DFT results

compound, symmetry, system, method, result, experiment
SnFeGe, #46, ferromagnetic (110) planes stacked antiferromagnetically, DFT (PBEsol), crystallographic density D_x 8.510 g cm⁻³; average nearest-neighbor distance 2.595 Å, -
zinc silicon nitride (ZnSiN2), #187, -, PBE+D3(BJ), crystallographic density D_x 4.376 g cm⁻³; average nearest-neighbor distance 1.810 Å; cell length a 3.136 Å; lattice parameter c 5.414 Å; average nearest-neighbor distance at the 3-coordinate Si site 1.810 Å, -
AlB3Sb4, #25, at p = 1 GPa, PBE+D3(BJ), crystallographic density D_x 5.386 g cm⁻³; average nearest-neighbor distance 2.230 Å; average first-shell bond length around the Sb site 2.229 Å, -
HgSbTe2, P-6m2, -, DFT (PBE), crystallographic density D_x 6.275 g cm⁻³; average nearest-neighbor distance 2.977 Å; cell length a 5.156 Å; lattice parameter c 6.638 Å; average nearest-neighbor distance at the 4-coordinate Te site 3.062 Å, -
Mn2CuSSe2, P3m1, -, DFT (PBEsol), crystallographic density D_x 6.106 g cm⁻³; average nearest-neighbor distance 2.491 Å; cell length a 3.591 Å; lattice parameter c 8.852 Å; average nearest-neighbor distance at the 3-coordinate Cu site 2.408 Å, -
Zn2ZrGeO6, #146, -, DFT (PBEsol), crystallographic density D_x 6.116 g cm⁻³; average nearest-neighbor distance 1.938 Å; cell length a 5.151 Å; lattice parameter c 13.85 Å; average nearest-neighbor distance at the 6-coordinate Zr site 2.097 Å, -
Hg2STe, #156, -, DFT (PBEsol), crystallographic density D_x 7.761 g cm⁻³; average nearest-neighbor distance 2.616 Å; cell length a 4.380 Å; lattice parameter c 7.223 Å; average nearest-neighbor distance at the 4-coordinate Hg site 2.697 Å, -
PbBi2ZrO6, #146, -, DFT-LDA, crystallographic density D_x 8.946 g cm⁻³; average nearest-neighbor distance 2.175 Å; cell length a 5.980 Å; lattice parameter c 14.61 Å; average nearest-neighbor distance at the 6-coordinate Zr site 2.113 Å, -
AlNO4, #4, -, DFT (PBEsol), crystallographic density D_x 2.618 g cm⁻³; average nearest-neighbor distance 1.431 Å; cell length a 4.442 Å; b lattice parameter 7.626 Å; lattice parameter c 4.503 Å; conventional-cell β 119.2 degrees, -
NaErS2, R-3m, -, DFT-LDA, crystallographic density D_x 5.079 g cm⁻³; average nearest-neighbor distance 2.711 Å; cell length a 3.869 Å; lattice parameter c 19.25 Å; average nearest-neighbor distance at the 6-coordinate Er site 2.671 Å, "a = 3.933, c = 19.838 Å (delafossite (alpha-NaFeO2 type), 300 K, hexagonal setting, powder XRD)"
lutetium orthotantalate (LuTaO4), #115, -, DFT (PBE), crystallographic density D_x 10.11 g cm⁻³; average nearest-neighbor distance 2.085 Å; cell length a 3.575 Å; lattice parameter c 5.398 Å; average nearest-neighbor distance at the 4-coordinate Lu site 2.154 Å, LuTaO4 (phase not stated): density 9.75 g/cm³
Pb4S3Te, Cm, -, DFT (PBEsol), crystallographic density D_x 6.543 g cm⁻³; average nearest-neighbor distance 2.836 Å; cell length a 15.56 Å; b lattice parameter 4.505 Å; lattice parameter c 9.736 Å; conventional-cell β 128.5 degrees, -
HfSnO4, Pnc2, -, DFT (PBEsol), crystallographic density D_x 8.332 g cm⁻³; average nearest-neighbor distance 2.030 Å; cell length a 5.208 Å; b lattice parameter 4.860 Å; lattice parameter c 5.689 Å; average nearest-neighbor distance at the 7-coordinate Sn site 2.253 Å, -
Sr4Bi2O, #139, -, DFT (PBE), crystallographic density D_x 5.761 g cm⁻³; average nearest-neighbor distance 2.907 Å; cell length a 5.057 Å; lattice parameter c 17.68 Å; average nearest-neighbor distance at the 9-coordinate Bi site 3.553 Å, "a = 4.995 Å (single crystal, 298 K, single-crystal X-ray diffraction)"
CaZn3O4, #25, -, DFT (r2SCAN), crystallographic density D_x 4.782 g cm⁻³; average nearest-neighbor distance 2.008 Å; cell length a 3.388 Å; b lattice parameter 6.874 Å; lattice parameter c 4.475 Å, -
TaNbTe4, #164, -, PBE+D3(BJ), crystallographic density D_x 8.539 g cm⁻³; average nearest-neighbor distance 2.788 Å; cell length a 3.634 Å; lattice parameter c 26.66 Å; average nearest-neighbor distance at the 3-coordinate Te site 2.788 Å, -